Simulation summary

formula	space group	system	functional	result	measured
ZrN	P63/mmc	-	GGA-PBE	C33 513.0 GPa; C44 106.0 GPa; Poisson's ratio νH in the Hill approximation 0.256; longitudinal wave velocity of the polycrystalline aggregate 7.785 km/s; vt (polycrystal) 4.459 km/s; Debye temperature from elastic constants 642.0 K	ZrN (Fm-3m): Poisson's ratio 0.26, Debye temperature 515 K (calorimetric)
NiFeB2	Imma	+4.5% biaxial strain in the (001) plane	SevenNet-l3i5 (machine-learned potential)	energy relative to the unstrained structure 31.82 meV atom⁻¹; average in-plane normal stress (+ tensile, − compressive) 13.91 GPa	-
Cd3Ga2O6	R3m	-3% uniaxial strain along [11-20]	GGA-PBEsol	average strain perpendicular to the loading direction 1.381 %	-
VLiF3	R-3	-	revTPSS	computed direct gap Eg,dir 2.570 eV	-